Computed values

1. Cd2TeSe [P3m1]: r2SCAN+rVV10 formation energy per atom -0.60 eV per atom
2. YB [R-3m]: r2SCAN+rVV10 formation energy per atom -0.43 eV per atom
3. tetragonal Sr2MgH2S2 [I4/mmm]: hybrid DFT (HSE06) formation energy per atom -1.40 eV per atom
4. hexagonal yttrium scandium indium selenide (YSc2In3Se6) [P6_3/mcm]: r2SCAN+rVV10 formation energy per atom -1.41 eV per atom
5. MgMo9Zn7Al18Ge [P1]: OFR2 formation energy per atom -0.25 eV per atom
6. hexagonal intermetallic SrAu5 [P6/mmm]: DFT (r2SCAN) formation energy per atom -0.48 eV per atom
7. BaGd7Sc7HfO16 [Cm]: DFT (r2SCAN) formation energy per atom -3.03 eV per atom
8. Co15Ni2Pb [Cmcm]: DFT (r2SCAN) formation energy per atom 0.03 eV per atom
9. WC-type TaC: DFT (r2SCAN) formation energy per atom -0.26 eV per atom [observed: TaC (face-centred cubic, Fm-3m): formation enthalpy = -144.8 kJ/mol]
10. cubic double perovskite Ba2CaMoO6: DFT (r2SCAN) formation energy per atom -2.95 eV per atom
11. ScTe [P63/mmc]: r2SCAN+rVV10 formation energy per atom -1.35 eV per atom
12. tetragonal scandium germanide (Sc11Ge10) [I4/mmm]: DFT (r2SCAN) formation energy per atom -0.89 eV per atom
13. tetragonal Ta4W18SbP [P4mm]: DFT (PBEsol) formation energy per atom -0.07 eV per atom
14. TmMg7B16 [P6/mmm]: DFT (r2SCAN) formation energy per atom -0.25 eV per atom
15. monoclinic Sr2Be(SO4)(OH)2F2 [C2]: HSEsol formation energy per atom -2.53 eV per atom
16. Ta3Ir2PtAl2Sb [I-4m2]: DFT (r2SCAN) formation energy per atom -0.73 eV per atom
17. CaCu5-type ThNi5: DFT (r2SCAN) formation energy per atom -0.36 eV per atom [observed: formation enthalpy = -208.8 kJ/mol (high-temperature direct synthesis calorimetry)]
18. NaSr5Ni6Ir2Zn2Si2 [P-3m1]: r2SCAN+rVV10 formation energy per atom -0.30 eV per atom
19. Co2Se3 [Pbcn]: r2SCAN+rVV10 formation energy per atom -0.31 eV per atom
20. monoclinic lead zirconium titanium oxide (Pb3ZrTi2O12) [P2/c]: r2SCAN+rVV10 formation energy per atom -2.26 eV per atom
21. tetragonal Ga5SbAs4 [I-4]: r2SCAN+rVV10 formation energy per atom -0.38 eV per atom
22. tetragonal Hf2Si2TeSe [P4mm]: r2SCAN+rVV10 formation energy per atom -0.96 eV per atom
23. triclinic IrTa7Nb7ReO40 [P1]: r2SCANh formation energy per atom -2.70 eV per atom
24. rhombohedral zirconium cadmium lead boride (Zr5Cd4PbB8) [R3m]: DFT (r2SCAN) formation energy per atom -0.72 eV per atom
25. Na16W7TeO32 [P-43m]: DFT (r2SCAN) formation energy per atom -2.23 eV per atom
26. monoclinic silver titanium niobium oxide (AgTiNbO5) [P2_1/m]: DFT (r2SCAN) formation energy per atom -2.53 eV per atom
27. orthorhombic Hf3Si2S [Pmmn]: DFT (r2SCAN) formation energy per atom -1.06 eV per atom
28. cubic tungsten iron ruthenium carbide (W3FeRu2C) [Fd-3m]: DFT (r2SCAN) formation energy per atom 0.06 eV per atom
29. triclinic Pt8Ge5As3S8 [P1]: DFT (r2SCAN) formation energy per atom -0.58 eV per atom
30. rhombohedral platinum lead telluride (Pt3Pb2Te2) [R-3m]: DFT (r2SCAN) formation energy per atom -0.27 eV per atom
31. tetragonal tantalum platinum germanide (Ta4Pt5Ge5) [I-4]: DFT (r2SCAN) formation energy per atom -0.53 eV per atom
32. Cs2Al4Sb3Te2I [P-4m2]: r2SCAN+rVV10 formation energy per atom -0.73 eV per atom